In the lab, Bi2Te2Se (R-3m) shows a formation enthalpy of -102 kJ/mol (at 298 K, by electromotive force measurements). r²SCAN+rVV10 predicts that tetradymite-type Bi₂Te₂Se (R3̄m) has a ΔHf of -0.34 eV/atom. DFT (r2SCAN) predicts that OsNa₂O₄ (Cmmm) has a ΔHf of -1.47 eV/atom.